Simulation summary

BaTi<sub>2</sub>O<sub>5</sub> (BT2) (Pnma) was studied in rigid-ion Morse (force field), where its volume per atom equals 14 Å^3/atom. In experiments on BaTi2O5 (C2), the volume is 12.70 Å³/atom (293 K, diffraction). Within MS1, SrIn (Cmcm) is found to have a volume per atom of 36 Å^3/atom. Within PET-OMat-S (machine-learned potential), Mn<sub>2</sub>RuAuSb<sub>2</sub> (P-4m2) ([110] axis strained uniaxially by +3%) is found to have a volume per atom of 20 Å^3/atom. PbSnZnTe<sub>3</sub> (I4mm) was studied in DFT (PBEsol), where its volume per atom equals 29 Å^3/atom. HfGa2-type TiAl<sub>2</sub> (+0.75% isotropic strain within the (001) plane) was studied in EAM (force field), where its volume per atom equals 17 Å^3/atom. As measured, unstrained TiAl2 (Cmmm) has a volume of 16.09 Å³/atom (diffraction). LaCoH5 (Immm) (at 2 GPa) was studied in DFT (PBEsol), where its volume per atom equals 8 Å^3/atom. Within DFT (PBEsol), ZrAl3-type MnPd<sub>3</sub> (-1% isotropic strain within the (100) plane) is found to have a volume per atom of 14 Å^3/atom. When unstrained MnPd3 (I4/mmm) is measured, the volume is 14.83 Å³/atom (diffraction). Ga<sub>2</sub>F<sub>3</sub> (C2/m) (under 4 GPa) was studied in r2SCAN meta-GGA, where its volume per atom equals 13 Å^3/atom.